Calculated properties

| Compound | Symmetry | Case | experiment | Method | Remark | Result |
|---|---|---|---|---|---|---|
| HfZr2N3 | I4/mmm | - | - | PBE | - | volume per atom 12 A^3/atom |
| (010)-oriented W₂GeSi₃ surface | Cmmm, orthorhombic | 4.0 Å thin film | - | r2SCAN+SOC | doubtful: it includes the strain energy of another functional's geometry | surface energy 2.2 J/m2 |
| K₃TaNb₂O₉ | P4mm, tetragonal | v(K)⁰ (site 1 of 3), 30-atom supercell, elemental reference states | - | PBEsol | - | ΔEf 4.5 eV |
| HfZrCN | P4/mmm | - | - | PBEsol | - | near-Fermi-level density of states (DOS, window half-width ≈ 0.2 eV) 0.234 states/eV per atom; mean carrier speed at the Fermi energy 8.526 10⁵ m/s |
| In2Al2Se5S | C2 | - | - | PBEsol | - | formation energy referenced to the R32 phases of InAlS₃ and InAlSe₃ 2.029 meV/atom |
| BaSrZrTiO6 | Pmmm | - | - | rigid-ion Morse (force field) | - | Hill-averaged shear modulus GH 95.28 GPa; VRH Young's modulus 241.3 GPa; highest Gamma-point phonon wavenumber of the calculated cell 900.8 cm⁻¹ |
| tantalum monoarsenide (TaAs) | I4₁md, tetragonal | Ge(As), site fraction 1/18 | - | optB88-vdW | - | calculated HOMO-LUMO gap 0.000 eV |
| AgAuF4 | I4/mcm | Zn substituting for Ag, 1 in 4 | - | LDA | - | lattice constant a 5.445 Å; c lattice constant 10.43 Å; average distance from the dopant site to its 8 nearest neighbors 2.163 Å; per-atom volume change ΔV/V0 -4.244 % |
| (110)-oriented Pb₅Se₃Te₂ surface | C2/m, monoclinic | 8.3 Å thin film | - | PBE | - | conduction band minimum below the vacuum level 3.7 eV |
| In2GaP3 | I-4m2 | (100) surface, 8.1 Å film | - | PBEsol | - | surface energy 0.7 J/m2 |
| cobaltous chloride (CoCl₂) | P3̄m1, trigonal | - | CoCl2 (rhombohedral, R-3m): ordered moment 3.1 μB (for Co, neutron diffraction) | rev-vdW-DF2 | - | largest local magnetic moment (spin contribution) 2.481 Bohr magnetons |
| (100)-oriented monoclinic AlGaO₃ surface | - | 11.8 Å thin film | - | PBEsol | doubtful: it includes the strain energy of another functional's geometry | surface energy 0.8 J/m2 |
| (101̄1)-oriented AgAl surface | R3̄m, rhombohedral | 7.7 Å thin film | - | EAM (force field) | - | surface energy 1.0 J/m2 |
| Cd3HgS3Se | P3m1 | neutral Se interstitial, 32-atom cell | - | r2SCAN | - | calculated maximum bandgap in the neighbourhood of the Fermi energy 0.556 eV; calculated HOMO-LUMO gap 0.556 eV |
| NbW₂S₄Se₂ | Cm, monoclinic | Br(S) (site 3 of 4), site fraction 1/12 | - | r2SCAN+D3(BJ) | doubtful | near-Fermi-level density of states (DOS, window half-width ≈ 0.4 eV) 0.215 states/eV per atom |
| BiSbSTe2 | R3m | sheet, 3 layers | - | PBE+D3(BJ) | - | cleavage energy 0.6 J/m2 |
| InGaSe₂ | R3m, rhombohedral | - | - | PBEsol+D3(BJ) | - | calculated energy band gap 0.3 eV |
| Ti₂HfCN₂ | I4/mmm, tetragonal | B(N), site fraction 1/10 | - | PBEsol | - | lattice constant a 3.111 Å; c lattice constant 12.97 Å; average distance from the dopant site to its 6 nearest neighbors 2.196 Å; per-atom volume change ΔV/V0 1.095 % |
| Ta3Nb3C2B4 | P-3m1 | P substituting for C, 1 in 6 | - | SevenNet-l3i5 (machine-learned potential) | - | substitution energy E_sub -0.1 eV |
| CaAg | Cmcm, orthorhombic | - | volume 27.22 Å³/atom (diffraction) | PBEsol | - | volume per atom 26 A^3/atom |
| In₂Ga₃AlAs₆ | P3m1, trigonal | - | - | r2SCAN | - | lattice constant a 4.098 Å; c lattice constant 20.34 Å |
| Pb4HfTiSn2O12 | I4mm | - | - | PBEsol+U | - | directional harmonic mean hole mass ⟨1/mh*⟩⁻¹ 0.764 m_0 |
| YScNb₂O₈ | P2, monoclinic | - | - | r2SCAN+D3(BJ)-ATM | doubtful | electron effective mass m* 3.25 m_0 |
| Ge2SeS | - | sheet | - | LAK | - | conduction band minimum below the vacuum level 3.0 eV |